Calculated properties

Crystal, Symmetry, System, Theory, Remark, Result, lab value
"HfO2: polar orthorhombic HfO2 with 3 O removed, in charge state +2, structure 3a58ff", -, -, our DFT code (PBEsol), -, E_rel (start = 0) 0.22 eV, -
hexagonal CaPd₃, #194, -, DFT (r2SCAN), -, atomic volume 17 Å^3/atom, -
"ZnTe:As ([As] = 10^19.3 cm⁻³, growth temperature 1000 °C, anion share 0)", -, -, our DFT code (r2SCAN), "in holes, at the solubility limit", log10 of the doping limit in cm⁻³ 20.38, -
hexagonal K₃YSi₂O₇, #194, -, an estimate of Ce³⁺'s light (PBEsol ΔSCF and a learned potential's force constants), -, estimated Stokes shift for trivalent cerium 0.22 eV; estimated PL linewidth of each Ce(III) doublet component at T = 300 K 213 meV, -
Na2PdF4, P21/c, -, hybrid DFT (HSE06), -, calculated bandgap energy 3.4 eV, -
"Si: the Si(001) surface with 3 Ge and 1 Si added, structure 0aad6d", -, -, our DFT code (PBEsol), -, E_rel (start = 0) -0.63 eV, -
fcc vanadium dihydride (111), -, -, DFT (PBE), -, E_surf 1.1 J m-2, -
orthorhombic BaGd₂NiO₅, #71, -, r2SCAN+U, -, theoretical density 7.73 g/cm^3, -
tetragonal Pt₂B₂O, #139, -, DFT (PBE), -, magnetic moment 0.0 μB/atom, -
tetragonal KNa₂CuO₂, #107, -, r2SCAN+rVV10, -, magnetic moment 0.0 μB/atom, -
cubic vanadium metal (211), #229, -, DFT (r2SCAN), -, workfunction 3.9 eV, V (Im-3m): work function = 4.3 eV
orthorhombic RbPbSnTe₂Cl, #31, -, a search for surface states (r2SCAN), -, calculated intrusion of empty surface bands into the bulk gap 0.00 eV; calculated extension of filled surface states into the gap from the valence band edge 0.00 eV; calculated total extent of surface states into the band gap 0.00 eV, -
Pa3As4, I-43d, "(100) surface, another cut", DFT (PBE), -, E_surf 1.3 J m-2, -
tetragonal SiPoO₄, #141, -, hybrid DFT (HSE06), -, calculated bandgap energy 5.1 eV, -
BaGa, Cmcm, -, DFT (PBE), -, formation energy per atom -0.4 eV atom⁻¹, -
Sr2CoMnO6, P4/mmm, -, r2SCAN+U, -, largest atom-resolved magnetic moment 2.60 μB; saturation magnetization 0.00 T; abs((N_↑ − N_↓)/(N_↑ + N_↓)) at EF 0.0 %; energy advantage of parallel spin alignment over the best alternative arrangement -14 meV per magnetic atom, -
orthorhombic LaNdPt₂CdSnGe₂ (001), #71, -, RPBE, -, "H adsorption energy (RPBE) -0.21 eV; CH₃ adsorption energy using the revised PBE functional of Hammer, Hansen and Nørskov 0.76 eV; H adsorption energy minus CH₃ adsorption energy (RPBE) -0.97 eV", -
"magnesium-doped CuScO₂ with a dopant concentration of 10^18 cm⁻³, annealed at 510 °C after growth at 510 °C, an anion share of 0.53, a copper share of 1 and a hydrogen partial pressure of 10^−1.5 bar", -, -, HSE06 with PBEsol spin-orbit shift, "hydrogen from H2 or its compound with the anion, whichever gives it the lower chemical potential", acceptor level measured from the valence-band edge 0.256 eV, -
U2V2O11, C2/m, -, r2SCAN+rVV10, -, formation energy per atom -2.8 eV atom⁻¹, -
"BAs:Be ([Be] = 10^19 cm⁻³, growth temperature 900 °C, anion share 0.5)", -, -, VASP (PBEsol with hybrid band edges), -, log₁₀ of the valence-band hole concentration in cm⁻³ 19.00; acceptor level measured from the valence-band edge 0.0474 eV; log10 of the solubility limit in cm⁻³ 19.22; supersaturation of the dopant -0.105 eV, -
orthorhombic LaPdBi, #59, -, r2SCAN+rVV10, -, formation energy per atom -1.0 eV atom⁻¹, -
monoclinic Ba₂ZnCl₆, #4, ion: Mn2+, "a hybrid's calculation of manganese's light (HSE06 ΔSCF on r2SCAN+U's structure, scaled to measurement)", -, emission energy Eem of Mn²⁺ 1.86 eV, -
triclinic ordered CuIn₀.₄Al₀.₆O₂, #2, "gap: HSE06, wavelength: 589, thickness: 500", DFT (r2SCAN), -, calculated Kane energy parameter of the lowest vertical band-to-band transition 0.00 eV, -
SmPdAu2, Pmmn, -, DFT (r2SCAN), 4f moments left out, magnetic moment 0.0 μB/atom, -
hexagonal La₃Mg₃Ni₂Au (202̄1), #174, treated as non-magnetic, DFT (r2SCAN), -, E_surf 1.0 J m-2, -
BaAg2Si2, I4/mmm, -, DFT (PBE), -, theoretical density 6.18 g/cm^3; formation energy with respect to competing phases 6 meV atom⁻¹; cohesive energy 3.48 eV atom⁻¹; D(EF) 0.37 per eV per atom, -
In(SeO4)(OH), Cc, -, DFT (r2SCAN), -, theoretical density 4.27 g/cm^3; formation energy with respect to competing phases -17 meV atom⁻¹; cohesive energy 3.83 eV atom⁻¹, -
tetragonal YPt₃B, #99, -, DFT (r2SCAN), -, atomic volume 16 Å^3/atom, -
monoclinic strontium thiocyanate, #15, -, hybrid DFT (HSE06), -, calculated lowest direct bandgap 5.08 eV, -
tetragonal NpSn₂Ge, #123, -, DFT (r2SCAN), -, magnetic moment 0.0 μB/atom, -
"WSe₂:As ([As] = 10^18.9 cm⁻³, growth temperature 1025 °C, anion share 0.25)", -, -, our DFT code (r2SCAN), an upper limit, decimal logarithm of the compensation charge density in cm⁻³ 12, -
cubic titanium monophosphide, #225, treated as non-magnetic, DFT (r2SCAN), -, formation energy per atom -1.2 eV atom⁻¹, "TiP (hexagonal, P63/mmc): formation enthalpy = -283 kJ/mol, or -1.47 eV/atom (298 K)"